Relaxed structures from a DFT study of Ru on Zr's site in ZrO2 (Pca21)

They can include metastable forms and reference structures, such as a clean host or a free molecule. Learned potentials proposed many of the starting structures, and made any amorphous part.

A periodic cell (O64RuZr31, charge +2, atomic moments summing to 1.9 μB), relaxed in r2SCAN with forces of up to 0.24 eV/Å left:
96
Lattice="10.5722 0 0 5.2861 -10.1442 0 5.2861 0 -10.1948" pbc="T T T"
Zr 16.011 -8.946 -10.175
Zr 13.415 -6.209 -10.172
Ru 10.95 -8.891 -10.052
Zr 18.582 -6.272 -10.128
Zr 8.139 -1.256 -10.138
O 20.08 -9.89 -9.084
O 14.725 -9.985 -8.895
O 12.002 -5.273 -8.882
O 17.288 -5.237 -8.897
O 9.356 -4.863 -8.901
O 14.648 -4.872 -8.902
O 6.788 -0.111 -8.921
O 12.076 -0.141 -8.883
O 11.298 -7.983 -8.451
O 16.611 -7.892 -8.403
O 13.949 -7.272 -8.383
O 8.685 -7.237 -8.36
O 11.329 -2.858 -8.432
O 6.05 -2.83 -8.411
O 8.687 -2.181 -8.353
O 13.962 -2.144 -8.369
Zr 5.15 -1.157 -7.688
Zr 13.167 -8.969 -7.6
Zr 18.361 -8.911 -7.628
Zr 10.401 -6.171 -7.597
Zr 15.702 -6.239 -7.615
Zr 7.772 -3.867 -7.629
Zr 13.069 -3.852 -7.628
Zr 10.489 -1.192 -7.616
O 14.473 -9.962 -6.362
O 9.172 -9.944 -6.427
O 6.504 -5.238 -6.358
O 9.159 -4.885 -6.366
O 14.424 -4.885 -6.351
O 6.537 -0.178 -6.391
O 11.79 -5.22 -6.335
O 11.813 -0.163 -6.318
O 12.493 -7.922 -5.879
O 9.86 -7.272 -5.855
O 4.584 -2.167 -5.855
O 7.218 -7.935 -5.829
O 15.143 -7.277 -5.823
O 7.221 -2.878 -5.832
O 12.498 -2.839 -5.849
O 9.874 -2.197 -5.843
Zr 10.743 -8.967 -5.117
Zr 16.029 -8.956 -5.062
Zr 8.099 -6.254 -5.096
Zr 13.375 -6.252 -5.08
Zr 5.438 -3.849 -5.102
Zr 8.101 -1.185 -5.111
Zr 13.391 -1.167 -5.097
Zr 10.746 -3.854 -5.048
O 14.638 -9.966 -3.852
O 9.35 -9.945 -3.831
O 6.704 -5.268 -3.818
O 12.026 -5.257 -3.792
O 9.364 -4.914 -3.821
O 14.655 -4.881 -3.813
O 6.701 -0.21 -3.829
O 12.007 -0.209 -3.719
O 6.016 -7.948 -3.255
O 11.279 -7.937 -3.327
O 8.632 -7.27 -3.277
O 13.968 -7.284 -3.26
O 6.011 -2.887 -3.279
O 3.368 -2.225 -3.321
O 8.674 -2.247 -3.342
O 11.298 -2.896 -3.246
Zr 13.027 -8.977 -2.571
Zr 10.425 -6.259 -2.555
Zr 5.156 -6.232 -2.618
Zr 7.775 -3.898 -2.565
Zr 5.102 -1.197 -2.562
Zr 7.782 -8.941 -2.539
Zr 13.068 -3.896 -2.53
Zr 10.336 -1.19 -2.532
O 8.918 -0.024 -1.42
O 9.042 -10.033 -1.258
O 6.503 -5.329 -1.252
O 9.149 -4.885 -1.267
O 11.773 -5.255 -1.244
O 3.867 -5.08 -1.244
O 6.376 -0.175 -1.244
O 1.013 -0.019 -1.127
O 12.516 -7.94 -0.751
O 9.826 -7.296 -0.765
O 1.923 -2.856 -0.754
O 7.212 -2.912 -0.761
O 4.545 -2.287 -0.772
O 9.848 -2.218 -0.736
O 7.232 -7.973 -0.641
O 4.644 -7.628 -0.61
Zr 5.463 -3.923 -0.005
Zr 10.726 -3.875 -0.008
Zr 8.048 -1.206 -0.018

A periodic cell (O64RuZr31, charge +3, atomic moments summing to 0.9 μB), relaxed in r2SCAN with forces of up to 0.14 eV/Å left:
96
Lattice="10.5722 0 0 5.2861 -10.1442 0 5.2861 0 -10.1948" pbc="T T T"
Zr 16.035 -8.969 -10.18
Zr 13.403 -6.23 -10.167
Zr 8.147 -1.241 -10.167
Ru 10.82 -8.979 -10.148
Zr 18.575 -6.228 -10.121
O 20.084 -9.916 -9.047
O 6.733 -0.128 -8.967
O 14.708 -9.979 -8.904
O 11.99 -5.274 -8.893
O 17.267 -5.225 -8.901
O 9.345 -4.875 -8.909
O 14.627 -4.885 -8.921
O 12.083 -0.137 -8.889
O 11.239 -8.004 -8.535
O 16.573 -7.9 -8.403
O 13.911 -7.27 -8.378
O 6.016 -2.852 -8.396
O 11.289 -2.867 -8.412
O 8.647 -2.162 -8.351
O 13.937 -2.139 -8.384
O 8.639 -7.238 -8.346
Zr 5.143 -1.187 -7.651
Zr 13.115 -8.977 -7.637
Zr 18.314 -8.897 -7.588
Zr 10.399 -6.211 -7.625
Zr 15.683 -6.238 -7.619
Zr 7.768 -3.862 -7.626
Zr 13.047 -3.856 -7.647
Zr 10.462 -1.188 -7.609
O 9.142 -9.953 -6.42
O 14.433 -9.945 -6.355
O 6.498 -5.239 -6.365
O 11.78 -5.227 -6.357
O 9.157 -4.885 -6.375
O 14.413 -4.878 -6.369
O 6.52 -0.175 -6.399
O 11.773 -0.15 -6.313
O 12.454 -7.903 -5.927
O 9.835 -7.275 -5.857
O 12.487 -2.841 -5.858
O 7.183 -7.928 -5.804
O 15.128 -7.26 -5.814
O 7.214 -2.875 -5.824
O 4.574 -2.168 -5.846
O 9.857 -2.185 -5.818
Zr 10.732 -8.962 -5.12
Zr 8.094 -6.236 -5.106
Zr 13.353 -6.243 -5.109
Zr 5.435 -3.858 -5.112
Zr 10.739 -3.868 -5.081
Zr 8.085 -1.179 -5.105
Zr 13.371 -1.171 -5.101
Zr 15.996 -8.941 -5.048
O 14.624 -9.971 -3.811
O 9.348 -9.945 -3.834
O 6.694 -5.261 -3.822
O 12.008 -5.256 -3.804
O 9.349 -4.891 -3.822
O 14.634 -4.865 -3.835
O 6.698 -0.184 -3.836
O 12.006 -0.199 -3.739
O 11.305 -7.932 -3.319
O 8.633 -7.265 -3.274
O 13.969 -7.278 -3.279
O 6.007 -2.891 -3.272
O 11.301 -2.888 -3.267
O 3.368 -2.209 -3.309
O 8.644 -2.197 -3.269
O 6.015 -7.948 -3.223
Zr 5.147 -6.207 -2.653
Zr 7.798 -8.955 -2.555
Zr 13.047 -8.955 -2.572
Zr 10.414 -6.251 -2.556
Zr 7.776 -3.89 -2.556
Zr 5.119 -1.195 -2.57
Zr 10.384 -1.2 -2.554
Zr 13.062 -3.894 -2.544
O 9.116 -10.011 -1.265
O 14.468 -9.932 -1.267
O 3.87 -5.064 -1.263
O 9.147 -4.894 -1.267
O 6.51 -0.192 -1.267
O 6.499 -5.378 -1.246
O 11.767 -5.256 -1.246
O 1.115 -0.12 -1.166
O 9.81 -7.319 -0.76
O 1.926 -2.866 -0.752
O 4.565 -2.267 -0.769
O 12.542 -7.928 -0.75
O 7.224 -2.927 -0.727
O 9.844 -2.191 -0.747
O 7.165 -8.075 -0.611
O 4.601 -7.58 -0.516
Zr 5.46 -3.927 -0.004
Zr 10.715 -3.874 -0.012
Zr 8.088 -1.201 -0.019

A periodic cell (O64RuZr31, charge +3, net moment 1 μB), relaxed in DD-RSH-CAM with forces of up to 0.25 eV/Å left:
96
Lattice="10.5722 0 0 5.2861 -10.1442 0 5.2861 0 -10.1948" pbc="T T T"
Zr 10.76 -3.935 -10.173
Zr 16.014 -3.844 -10.184
Zr 16.041 -8.927 -10.128
Zr 13.445 -6.179 -10.126
Zr 18.543 -6.232 -10.075
Zr 8.182 -1.298 -10.11
Ru 11.006 -8.969 -10.008
O 20.221 -9.972 -9.138
O 14.804 -10.026 -8.887
O 12.033 -5.243 -8.861
O 17.304 -5.182 -8.87
O 9.384 -4.897 -8.897
O 14.674 -4.897 -8.905
O 6.882 -0.085 -8.915
O 12.169 -0.076 -8.869
O 11.346 -7.991 -8.498
O 6.088 -2.782 -8.451
O 11.37 -2.809 -8.486
O 16.644 -7.825 -8.432
O 8.704 -7.264 -8.382
O 13.988 -7.308 -8.427
O 8.736 -2.227 -8.376
O 14.003 -2.184 -8.417
Zr 13.189 -8.95 -7.563
Zr 18.334 -8.856 -7.555
Zr 10.385 -6.18 -7.566
Zr 15.693 -6.23 -7.579
Zr 7.773 -3.846 -7.593
Zr 13.064 -3.83 -7.606
Zr 5.159 -1.192 -7.642
Zr 10.507 -1.209 -7.578
O 9.134 -9.971 -6.441
O 9.12 -4.922 -6.364
O 14.377 -4.911 -6.353
O 6.509 -0.139 -6.383
O 14.441 -9.988 -6.348
O 6.464 -5.196 -6.338
O 11.74 -5.18 -6.321
O 11.767 -0.113 -6.291
O 12.454 -7.874 -5.927
O 9.814 -7.306 -5.893
O 15.104 -7.308 -5.859
O 7.182 -2.827 -5.87
O 12.454 -2.78 -5.905
O 4.544 -2.197 -5.891
O 9.837 -2.231 -5.87
O 7.164 -7.885 -5.824
Zr 10.742 -8.951 -5.109
Zr 13.352 -6.252 -5.069
Zr 8.101 -6.25 -5.066
Zr 5.434 -3.824 -5.087
Zr 8.089 -1.182 -5.095
Zr 13.375 -1.168 -5.087
Zr 16.001 -8.939 -5.021
Zr 10.738 -3.84 -5.026
O 9.366 -9.965 -3.836
O 14.655 -9.998 -3.843
O 6.724 -5.233 -3.8
O 12.052 -5.222 -3.775
O 9.388 -4.939 -3.812
O 14.672 -4.885 -3.83
O 6.716 -0.174 -3.825
O 12.023 -0.177 -3.707
O 11.309 -7.896 -3.365
O 8.696 -2.282 -3.379
O 3.385 -2.249 -3.363
O 8.659 -7.302 -3.308
O 14.005 -7.315 -3.316
O 11.321 -2.861 -3.283
O 6.033 -2.849 -3.313
O 6.043 -7.914 -3.241
Zr 5.147 -6.194 -2.669
Zr 7.81 -8.96 -2.575
Zr 13.018 -8.967 -2.563
Zr 10.424 -6.267 -2.531
Zr 7.78 -3.882 -2.545
Zr 13.059 -3.874 -2.515
Zr 5.092 -1.206 -2.543
Zr 10.302 -1.216 -2.529
O 8.86 -0.073 -1.437
O 8.976 -10.07 -1.262
O 3.839 -5.151 -1.254
O 9.118 -4.911 -1.26
O 6.466 -5.376 -1.221
O 11.734 -5.22 -1.221
O 6.325 -0.134 -1.233
O 0.997 0 -1.085
O 12.558 -7.897 -0.777
O 9.8 -7.337 -0.792
O 7.184 -2.901 -0.797
O 1.907 -2.826 -0.782
O 4.528 -2.343 -0.814
O 9.816 -2.255 -0.789
O 7.175 -7.99 -0.614
O 4.6 -7.78 -0.559
Zr 8.045 -1.229 -0.001

A periodic cell (O64RuZr31, charge +1, net moment 3 μB), relaxed in DD-RSH-CAM with forces of up to 0.34 eV/Å left:
96
Lattice="10.5722 0 0 5.2861 -10.1442 0 5.2861 0 -10.1948" pbc="T T T"
Zr 16.012 -8.937 -10.157
Zr 10.745 -3.902 -10.174
Zr 16.017 -3.874 -10.188
Zr 18.62 -6.296 -10.11
Zr 13.404 -6.213 -10.141
Zr 8.113 -1.244 -10.146
Ru 10.983 -8.864 -9.998
O 20.132 -9.921 -9.083
O 14.739 -10.004 -8.904
O 12.044 -5.209 -8.874
O 17.329 -5.21 -8.894
O 9.399 -4.89 -8.885
O 14.684 -4.9 -8.892
O 6.82 -0.052 -8.938
O 12.105 -0.107 -8.901
O 11.342 -2.815 -8.45
O 11.289 -7.888 -8.403
O 16.609 -7.875 -8.418
O 13.958 -7.281 -8.392
O 8.66 -7.246 -8.355
O 6.063 -2.794 -8.446
O 8.686 -2.214 -8.402
O 13.976 -2.174 -8.401
Zr 5.138 -1.167 -7.671
Zr 13.139 -8.932 -7.575
Zr 18.345 -8.9 -7.617
Zr 10.39 -6.188 -7.571
Zr 15.702 -6.249 -7.598
Zr 7.769 -3.864 -7.609
Zr 13.063 -3.838 -7.603
Zr 10.457 -1.193 -7.617
O 9.125 -9.976 -6.428
O 14.42 -9.991 -6.366
O 6.485 -0.139 -6.395
O 6.449 -5.205 -6.344
O 11.739 -5.185 -6.328
O 9.094 -4.92 -6.344
O 14.381 -4.91 -6.337
O 11.765 -0.139 -6.346
O 7.19 -7.909 -5.858
O 12.475 -7.9 -5.872
O 15.113 -7.308 -5.859
O 7.185 -2.84 -5.868
O 12.469 -2.813 -5.874
O 4.554 -2.208 -5.89
O 9.841 -2.232 -5.887
O 9.833 -7.296 -5.846
Zr 10.733 -8.957 -5.091
Zr 16.019 -8.954 -5.069
Zr 8.084 -6.273 -5.054
Zr 13.376 -6.261 -5.051
Zr 5.432 -3.849 -5.071
Zr 8.093 -1.199 -5.088
Zr 13.384 -1.177 -5.097
Zr 10.728 -3.846 -5.027
O 14.676 -9.999 -3.858
O 9.374 -9.988 -3.834
O 6.736 -5.238 -3.79
O 12.053 -5.227 -3.789
O 9.396 -4.951 -3.802
O 14.691 -4.93 -3.795
O 6.73 -0.176 -3.83
O 12.035 -0.173 -3.781
O 3.38 -2.259 -3.355
O 8.681 -2.286 -3.384
O 6.03 -7.918 -3.308
O 11.288 -7.915 -3.337
O 8.634 -7.311 -3.278
O 13.97 -7.315 -3.284
O 6.022 -2.851 -3.311
O 11.313 -2.86 -3.286
Zr 5.142 -6.278 -2.554
Zr 7.736 -8.97 -2.525
Zr 13.022 -8.976 -2.544
Zr 10.408 -6.281 -2.52
Zr 7.774 -3.884 -2.54
Zr 13.059 -3.893 -2.515
Zr 5.094 -1.206 -2.543
Zr 10.35 -1.181 -2.508
O 8.865 -0.08 -1.441
O 9.005 -10.058 -1.272
O 9.105 -4.918 -1.254
O 6.332 -0.135 -1.254
O 6.467 -5.291 -1.231
O 11.736 -5.226 -1.248
O 3.825 -5.074 -1.235
O 0.98 -0.007 -1.228
O 12.495 -7.913 -0.767
O 9.813 -7.313 -0.762
O 7.175 -2.867 -0.79
O 1.9 -2.827 -0.786
O 4.518 -2.299 -0.793
O 9.819 -2.27 -0.772
O 4.662 -7.568 -0.652
O 7.221 -7.968 -0.627
Zr 8.056 -1.214 -0.009

A periodic cell (O64RuZr31, net moment 2 μB), relaxed in DD-RSH-CAM with forces of up to 0.11 eV/Å left:
96
Lattice="10.5722 0 0 5.2861 -10.1442 0 5.2861 0 -10.1948" pbc="T T T"
Zr 16.005 -8.943 -10.17
Zr 10.74 -3.889 -10.173
Zr 16.024 -3.879 -10.184
Zr 8.081 -1.208 -10.179
Zr 18.662 -6.313 -10.127
Zr 13.39 -6.229 -10.149
Ru 10.969 -8.842 -10.02
O 20.033 -9.926 -9.026
O 6.768 -0.047 -8.952
O 14.694 -9.988 -8.916
O 12.049 -5.208 -8.883
O 17.336 -5.217 -8.902
O 9.403 -4.894 -8.888
O 14.691 -4.903 -8.896
O 12.058 -0.133 -8.914
O 16.603 -7.897 -8.412
O 13.96 -7.277 -8.385
O 6.044 -2.798 -8.438
O 11.322 -2.825 -8.432
O 8.659 -2.203 -8.411
O 13.96 -2.188 -8.391
O 11.289 -7.892 -8.313
O 8.649 -7.246 -8.345
Zr 5.118 -1.143 -7.684
Zr 13.093 -8.918 -7.59
Zr 18.362 -8.934 -7.648
Zr 15.71 -6.255 -7.61
Zr 10.398 -6.217 -7.58
Zr 7.767 -3.863 -7.619
Zr 13.06 -3.851 -7.606
Zr 10.428 -1.186 -7.637
O 9.123 -9.978 -6.401
O 14.413 -9.985 -6.376
O 6.453 -5.211 -6.35
O 11.767 -0.152 -6.367
O 6.483 -0.148 -6.39
O 11.745 -5.2 -6.333
O 9.09 -4.916 -6.343
O 14.386 -4.912 -6.342
O 7.202 -7.92 -5.86
O 15.128 -7.301 -5.854
O 7.189 -2.846 -5.861
O 12.476 -2.83 -5.858
O 4.557 -2.212 -5.883
O 9.841 -2.23 -5.892
O 12.497 -7.915 -5.833
O 9.844 -7.283 -5.816
Zr 10.736 -8.956 -5.089
Zr 16.029 -8.961 -5.086
Zr 8.086 -6.278 -5.057
Zr 13.388 -6.259 -5.05
Zr 5.437 -3.858 -5.074
Zr 8.098 -1.197 -5.093
Zr 13.388 -1.186 -5.095
Zr 10.725 -3.855 -5.042
O 14.684 -9.998 -3.857
O 9.386 -9.996 -3.83
O 6.745 -5.236 -3.792
O 12.051 -5.229 -3.797
O 9.399 -4.944 -3.802
O 14.696 -4.935 -3.791
O 6.739 -0.173 -3.829
O 12.037 -0.167 -3.809
O 8.676 -2.28 -3.378
O 6.024 -7.922 -3.313
O 11.285 -7.925 -3.317
O 8.634 -7.306 -3.269
O 13.961 -7.307 -3.275
O 6.018 -2.852 -3.31
O 11.308 -2.861 -3.292
O 3.377 -2.252 -3.339
Zr 7.73 -8.973 -2.523
Zr 13.033 -8.975 -2.541
Zr 5.139 -6.293 -2.521
Zr 10.408 -6.279 -2.523
Zr 7.771 -3.88 -2.536
Zr 13.056 -3.894 -2.518
Zr 5.104 -1.203 -2.541
Zr 10.377 -1.176 -2.507
O 8.903 -0.061 -1.435
O 9.044 -10.031 -1.275
O 11.743 -5.231 -1.255
O 9.102 -4.921 -1.254
O 1.078 -0.091 -1.252
O 6.361 -0.139 -1.261
O 6.466 -5.268 -1.235
O 3.826 -5.029 -1.241
O 12.493 -7.928 -0.757
O 9.827 -7.299 -0.753
O 7.179 -2.857 -0.784
O 1.91 -2.844 -0.777
O 4.521 -2.272 -0.784
O 9.829 -2.268 -0.767
O 7.227 -7.952 -0.665
O 4.641 -7.484 -0.66
Zr 8.076 -1.196 -0.001

A periodic cell (O64RuZr31, charge -1, net moment 1 μB), relaxed in DD-RSH-CAM:
96
Lattice="10.5722 0 0 5.2861 -10.1442 0 5.2861 0 -10.1948" pbc="T T T"
Zr 16.002 -8.943 -10.177
Zr 18.707 -6.324 -10.159
Zr 13.37 -6.249 -10.17
Zr 10.73 -3.87 -10.179
Zr 16.03 -3.891 -10.178
Zr 8.061 -1.185 -10.189
Zr 13.377 -1.187 -10.187
Ru 10.945 -8.893 -10.001
O 19.988 -9.956 -8.97
O 14.67 -9.987 -8.921
O 12.045 -5.211 -8.895
O 17.332 -5.23 -8.906
O 9.404 -4.898 -8.893
O 14.687 -4.908 -8.896
O 12.035 -0.15 -8.92
O 6.742 -0.132 -8.894
O 16.595 -7.916 -8.407
O 8.654 -7.26 -8.354
O 13.958 -7.293 -8.408
O 6.027 -2.832 -8.417
O 11.314 -2.836 -8.414
O 8.655 -2.214 -8.41
O 13.955 -2.206 -8.387
O 11.317 -7.886 -8.313
Zr 18.363 -8.952 -7.66
Zr 5.121 -1.155 -7.672
Zr 13.069 -8.932 -7.606
Zr 15.711 -6.26 -7.626
Zr 10.403 -6.231 -7.598
Zr 7.761 -3.874 -7.629
Zr 13.062 -3.864 -7.612
Zr 10.411 -1.188 -7.644
O 9.119 -9.984 -6.386
O 14.404 -9.994 -6.377
O 6.453 -5.221 -6.353
O 11.765 -0.159 -6.376
O 6.473 -0.15 -6.363
O 11.745 -5.205 -6.344
O 9.092 -4.917 -6.346
O 14.389 -4.918 -6.347
O 7.212 -7.925 -5.868
O 15.131 -7.305 -5.869
O 7.196 -2.849 -5.858
O 12.484 -2.84 -5.85
O 4.559 -2.22 -5.862
O 9.846 -2.228 -5.884
O 12.502 -7.92 -5.828
O 9.852 -7.285 -5.823
Zr 10.738 -8.953 -5.08
Zr 16.034 -8.961 -5.098
Zr 8.086 -6.277 -5.063
Zr 13.397 -6.264 -5.053
Zr 5.441 -3.875 -5.064
Zr 10.731 -3.86 -5.052
Zr 8.097 -1.199 -5.085
Zr 13.391 -1.19 -5.089
O 14.694 -9.996 -3.852
O 9.396 -10 -3.826
O 6.775 -5.212 -3.807
O 12.052 -5.227 -3.807
O 9.411 -4.937 -3.805
O 14.698 -4.941 -3.786
O 6.752 -0.167 -3.816
O 12.039 -0.158 -3.821
O 8.675 -2.265 -3.363
O 6.022 -7.914 -3.34
O 11.29 -7.923 -3.312
O 8.648 -7.303 -3.287
O 13.947 -7.312 -3.295
O 11.306 -2.852 -3.296
O 6.017 -2.842 -3.307
O 3.374 -2.238 -3.32
Zr 7.721 -8.956 -2.509
Zr 13.045 -8.974 -2.528
Zr 5.124 -6.329 -2.458
Zr 10.411 -6.276 -2.525
Zr 7.77 -3.874 -2.53
Zr 13.057 -3.89 -2.521
Zr 5.112 -1.193 -2.534
Zr 10.397 -1.169 -2.5
O 8.945 -0.029 -1.41
O 9.068 -9.998 -1.27
O 11.748 -5.231 -1.268
O 9.1 -4.923 -1.258
O 1.155 -0.143 -1.264
O 6.383 -0.137 -1.263
O 6.462 -5.217 -1.25
O 3.819 -4.948 -1.242
O 12.479 -7.936 -0.754
O 9.837 -7.291 -0.754
O 1.912 -2.852 -0.762
O 7.182 -2.839 -0.772
O 9.84 -2.265 -0.758
O 4.531 -2.234 -0.768
O 7.201 -7.891 -0.749
O 4.573 -7.346 -0.721

A periodic cell (O64RuZr31, charge -2), relaxed in DD-RSH-CAM with forces of up to 0.18 eV/Å left:
96
Lattice="10.5722 0 0 5.2861 -10.1442 0 5.2861 0 -10.1948" pbc="T T T"
Zr 15.999 -8.94 -10.187
Zr 18.732 -6.322 -10.173
Zr 13.367 -6.249 -10.185
Zr 10.722 -3.868 -10.187
Zr 16.034 -3.895 -10.18
Zr 13.386 -1.184 -10.18
Ru 11.063 -8.871 -9.909
O 14.668 -9.992 -8.948
O 19.969 -9.984 -8.95
O 12.028 -5.234 -8.897
O 17.322 -5.242 -8.911
O 9.389 -4.891 -8.905
O 14.679 -4.91 -8.903
O 6.762 -0.227 -8.851
O 12.026 -0.156 -8.934
O 16.583 -7.933 -8.398
O 13.938 -7.29 -8.41
O 6.011 -2.857 -8.406
O 11.312 -2.845 -8.416
O 8.661 -2.227 -8.421
O 13.949 -2.228 -8.385
O 8.632 -7.249 -8.344
O 11.256 -7.923 -8.079
Zr 18.375 -8.966 -7.678
Zr 5.117 -1.156 -7.677
Zr 10.396 -1.187 -7.665
Zr 13.02 -8.931 -7.631
Zr 15.703 -6.264 -7.639
Zr 10.385 -6.223 -7.585
Zr 7.753 -3.873 -7.646
Zr 13.054 -3.881 -7.62
O 9.121 -9.978 -6.38
O 14.405 -9.993 -6.403
O 6.447 -5.228 -6.36
O 14.39 -4.918 -6.353
O 11.767 -0.165 -6.403
O 11.744 -5.207 -6.339
O 9.083 -4.907 -6.346
O 6.466 -0.164 -6.346
O 7.22 -7.933 -5.87
O 15.141 -7.296 -5.868
O 7.195 -2.848 -5.866
O 12.487 -2.845 -5.851
O 4.554 -2.221 -5.851
O 9.849 -2.223 -5.891
O 12.537 -7.951 -5.755
O 9.851 -7.254 -5.768
Zr 16.035 -8.967 -5.122
Zr 10.745 -8.939 -5.089
Zr 8.081 -6.279 -5.059
Zr 5.444 -3.877 -5.067
Zr 10.728 -3.854 -5.051
Zr 8.095 -1.188 -5.105
Zr 13.388 -1.187 -5.096
Zr 13.402 -6.265 -5.048
O 14.689 -9.985 -3.87
O 12.026 -0.152 -3.856
O 9.391 -9.99 -3.837
O 6.784 -5.194 -3.817
O 12.05 -5.227 -3.806
O 9.414 -4.927 -3.807
O 14.697 -4.936 -3.794
O 6.746 -0.173 -3.812
O 6.018 -7.912 -3.357
O 8.67 -2.265 -3.385
O 11.279 -7.936 -3.286
O 8.642 -7.291 -3.275
O 13.942 -7.297 -3.276
O 6.01 -2.839 -3.306
O 11.299 -2.848 -3.296
O 3.362 -2.225 -3.317
Zr 7.714 -8.962 -2.526
Zr 13.042 -8.974 -2.533
Zr 10.41 -6.271 -2.533
Zr 7.776 -3.865 -2.539
Zr 13.056 -3.884 -2.522
Zr 5.11 -1.181 -2.544
Zr 10.399 -1.152 -2.499
Zr 5.12 -6.339 -2.441
O 8.918 -0.06 -1.433
O 9.081 -9.979 -1.287
O 6.468 -5.201 -1.26
O 11.755 -5.232 -1.277
O 3.823 -4.909 -1.252
O 9.107 -4.915 -1.266
O 1.19 -0.189 -1.305
O 6.375 -0.13 -1.271
O 7.27 -7.879 -0.791
O 1.92 -2.865 -0.752
O 7.185 -2.833 -0.772
O 9.845 -2.266 -0.755
O 4.537 -2.221 -0.771
O 12.503 -7.95 -0.739
O 4.59 -7.276 -0.718
O 9.874 -7.263 -0.739
Zr 2.767 -1.163 -0.017

A periodic cell (O64RuZr31, charge -3, net moment 1 μB), relaxed in DD-RSH-CAM with forces of up to 0.12 eV/Å left:
96
Lattice="10.5722 0 0 5.2861 -10.1442 0 5.2861 0 -10.1948" pbc="T T T"
Zr 18.729 -6.296 -10.181
Zr 10.72 -3.878 -10.177
Zr 16.032 -3.918 -10.168
Zr 13.308 -6.345 -10.148
Ru 11.094 -8.56 -9.803
O 14.668 -10.001 -8.965
O 11.995 -0.19 -8.96
O 19.879 -9.986 -8.914
O 12.019 -5.252 -8.862
O 17.318 -5.25 -8.899
O 9.38 -4.899 -8.917
O 14.679 -4.931 -8.89
O 6.75 -0.163 -8.909
O 16.574 -7.957 -8.391
O 6.026 -2.853 -8.4
O 11.316 -2.871 -8.403
O 13.965 -2.251 -8.401
O 8.663 -2.231 -8.403
O 13.897 -7.283 -8.335
O 8.629 -7.249 -8.316
Zr 18.373 -8.998 -7.699
Zr 10.404 -1.203 -7.682
Zr 5.133 -1.131 -7.712
Zr 13.02 -8.974 -7.611
O 11.15 -8.142 -7.587
Zr 10.397 -6.298 -7.57
Zr 15.712 -6.277 -7.631
Zr 7.776 -3.887 -7.647
Zr 13.076 -3.903 -7.626
O 9.162 -9.985 -6.384
O 14.45 -10.018 -6.415
O 6.471 -5.251 -6.354
O 9.13 -4.932 -6.37
O 11.805 -0.192 -6.441
O 11.786 -5.271 -6.322
O 14.419 -4.923 -6.347
O 6.54 -0.272 -6.346
O 7.251 -7.959 -5.865
O 15.177 -7.293 -5.851
O 4.585 -2.236 -5.871
O 9.881 -2.247 -5.879
O 7.242 -2.908 -5.836
O 12.512 -2.881 -5.848
O 9.868 -7.197 -5.652
O 12.651 -8.038 -5.597
Zr 10.802 -8.931 -5.165
Zr 16.056 -8.991 -5.149
Zr 8.091 -6.29 -5.053
Zr 5.468 -3.885 -5.072
Zr 10.754 -3.897 -5.06
Zr 8.122 -1.217 -5.105
Zr 13.427 -1.21 -5.122
Zr 13.434 -6.274 -5.024
O 9.417 -10.003 -3.87
O 14.705 -10.002 -3.881
O 12.039 -0.165 -3.929
O 6.792 -5.221 -3.787
O 12.069 -5.238 -3.791
O 14.728 -4.955 -3.801
O 9.423 -4.929 -3.799
O 6.761 -0.193 -3.822
O 6.021 -7.946 -3.383
O 8.676 -2.272 -3.356
O 11.277 -7.963 -3.251
O 8.648 -7.298 -3.267
O 6.021 -2.853 -3.306
O 11.306 -2.867 -3.294
O 3.38 -2.236 -3.329
O 13.968 -7.286 -3.215
Zr 7.749 -9.019 -2.588
Zr 13.06 -8.988 -2.556
Zr 5.141 -1.177 -2.569
Zr 5.165 -6.343 -2.454
Zr 10.392 -6.303 -2.516
Zr 7.795 -3.885 -2.511
Zr 13.06 -3.882 -2.51
Zr 10.423 -1.168 -2.503
O 1.391 -0.385 -1.43
O 8.99 -0.031 -1.426
O 9.162 -9.95 -1.302
O 11.755 -5.266 -1.261
O 3.829 -4.894 -1.27
O 6.44 -0.161 -1.29
O 6.464 -5.195 -1.24
O 9.093 -4.946 -1.248
O 7.24 -7.873 -0.956
O 7.198 -2.84 -0.757
O 9.868 -2.269 -0.754
O 4.555 -2.216 -0.777
O 12.531 -7.968 -0.723
O 9.858 -7.281 -0.692
O 4.617 -7.182 -0.675
O 1.947 -2.93 -0.708
Zr 10.737 -8.97 -0.017
Zr 2.781 -1.157 -0.046
Zr 8.121 -1.174 -0.003
